Formula & Space group & System & Theory & Remark & Result & experiment \\
\hline
ordered Ta$_{0.5}$Nb$_{0.5}$O$_2$ & Pmmm, No. 47 & - & SevenNet-0 (machine-learned potential) & - & lowest optical-branch frequency at the BZ center (negative for an imaginary mode) 48.33 cm-1 & - \\
ordered InCl$_{0.5}$Br$_{0.5}$ & - & 2D slab, biaxial in-plane strain ε = +2% & r2SCAN & - & electron effective mass 0.38 m0 & - \\
Ta$_7$Ni$_6$C$_8$ & P6/m, No. 175 & - & PBE & - & ΔE$_f$ 0.1 eV per atom & - \\
Ga2PAs & Pmn21 & -2% biaxial strain in the (001) plane & r2SCAN & doubtful: the k-points may have missed a band edge, or a crossing of bands & electron effective mass 0.50 m0 & - \\
ZrPtSe4 & P2/m & - & PBE+D3(BJ) & - & lattice constant a 5.875 Å; unit-cell edge length b 3.753 Å; c-axis length 6.029 Å; crystal density 7.534 g/cm^3; mean distance to the closest neighbouring atom 2.583 Å; angle β between the conventional lattice vectors a and c 93.05 degrees & - \\
ordered W$_{0.5}$Mo$_{0.5}$O$_2$ & Cmmm, No. 65 & - & PBE & - & ΔE$_f$ -1.9 eV per atom & - \\
B1 SrTe & - & biaxially strained by -0.8% in the (001) plane & LDA & without LO-TO splitting & highest phonon wavenumber at q = 0 (without LO–TO splitting) 132 cm-1 & - \\
InTe & R3m, No. 160 & - & PBE+D3+SOC & doubtful: it includes the strain energy of another functional's geometry & ΔE$_f$ -0.3 eV per atom & InTe (I4/mcm): formation enthalpy -17.2 kcal/mol (298 K) \\
Hf$_3$Ta$_3$Al$_2$C$_4$ & P3m1, No. 156 & - & MACE-MPA-0 (machine-learned potential) & without LO-TO splitting & highest phonon wavenumber at q = 0 (without LO–TO splitting) 592 cm-1 & - \\
2H-CuGaO$_2$ & P6$_3$/mmc, No. 194 & biaxially strained by -1% in the (11$\bar{2}$0) plane & LDA & - & calculated min. direct gap 1.990 eV & unstrained CuGaO2 (Pna21): band gap 1.47 eV (powder, diffuse reflectance absorption edge) \\
KTaS$_3$ & R3m, No. 160 & pressure: 6 GPa & r2SCAN & - & calculated bandgap 0.3 eV & - \\
ordered Ge$_{1.5}$Si$_{1.5}$N$_4$ & Cc, No. 9 & biaxially strained by +3% in the (010) plane & PBE & - & distance from Ge to its farthest first-shell neighbor 1.911 Å; strain along the (010) plane normal -2.027 % & - \\
Fe$_6$PtAu & P4/mmm, No. 123 & - & PBEsol & - & net magnetic moment μ 2.0 Bohr magnetons per atom & - \\
Cs$_4$CdAsP & R3m, No. 160 & - & PBEsol & without LO-TO splitting & highest phonon wavenumber at q = 0 (without LO–TO splitting) 328 cm-1 & - \\
LiSbS$_2$ & Pmmm, No. 47 & pressure: 2 GPa & revTPSS & - & average DOS within approximately ±0.2 eV of the Fermi level 0.324 states/eV per atom; average v$_F$ 5.469 10⁵ m/s & - \\
CoPt$_2$Al & R3m, No. 160 & - & PET-OMat-S (machine-learned potential) & - & B$_0$ 186 GPa & - \\
ordered Ge$_{0.1}$Si$_{0.9}$ & I$\bar{4}$m2, No. 119 & -0.8% [100] uniaxial strain & PBE & doubtful & electron effective mass 0.27 m0 & - \\
Fe & I4/mmm & - & PBE & - & lattice constant a 2.421 Å; c-axis length 3.682 Å; crystal density 8.595 g/cm^3; mean distance to the closest neighbouring atom 2.421 Å & Fe (α bcc, Im-3m): density 7.9 g/cm³ \\
BaFe$_2$PSb & I4mm, No. 107 & at the lattice parameters of BaFe$_2$PAs & PBEsol & - & average DOS within approximately ±0.2 eV of the Fermi level 0.640 states/eV per atom & - \\
WO3 & Pm-3m & -0.8% biaxial strain in the (110) plane & WC & - & lowest optical-branch frequency at the BZ center (negative for an imaginary mode) -260.6 cm-1 & - \\
ZrPbS & P4/nmm, No. 129 & pressure: 0.5 GPa & PBEsol & - & volume per atom 21 A^3/atom & - \\
Bi$_2$RuAlO$_6$ & P4/mmm, No. 123 & - & PBE & - & volume per atom 12 A^3/atom & - \\
monoclinic LaTaO$_4$ & P2$_1$/c, No. 14 & +1.5% [100] uniaxial strain & PBEsol & - & lattice constant a 7.742 Å; unit-cell edge length b 5.513 Å; c-axis length 7.774 Å; crystal density 7.837 g/cm^3; mean distance to the closest neighbouring atom 2.035 Å; minimum first-shell distance around O 1.930 Å & LaTaO4 (monoclinic P21/c): a = 7.701, b = 5.561 Å (ceramic, powder XRD, on the paper's own axes) \\
ordered Cd$_{0.8}$Hg$_{0.2}$S & Cm, No. 8 & - & PBEsol & - & electron effective mass 0.08 m0 & - \\
alpha-Pt$_2$Si & - & - & PBE & - & product of resistivity and electron mean free path in the ab plane 17.49 10⁻¹⁶ Ω m²; ρλ along the c-axis 6.552 10⁻¹⁶ Ω m² & - \\
Ca$_2$ZrSnO$_6$ & Fm$\bar{3}$m, No. 225 & - & HSE06@PBE & - & calculated min. direct gap 5.442 eV & - \\
ordered Mg$_{0.5}$Hg$_{0.5}$Se & R3m, No. 160 & - & PBEsol & - & ΔE$_f$ -0.7 eV per atom & - \\
InBP$_2$ & P3m1, No. 156 & - & PET-MAD-S 1.6 (machine-learned potential) & - & C44 43.15 GPa & - \\
ZrSeTe & P-6m2 & - & PBE+D3(BJ) & - & volume per atom 27 A^3/atom & - \\
Lu$_4$Ti$_3$O$_{12}$ & R$\bar{3}$, No. 148 & biaxially strained by -1% in the (0001) plane & mBJ & - & calculated min. direct gap 3.896 eV & - \\
Na$_2$Ni$_4$Zn$_2$O$_7$ & P4$_2$nm, No. 102 & - & r2SCAN & - & net magnetic moment μ 0.0 Bohr magnetons per atom & - \\
In2GaSb2As & Imm2 & - & r2SCAN & - & lowest optical-branch frequency at the BZ center (negative for an imaginary mode) 42.48 cm-1 & - \\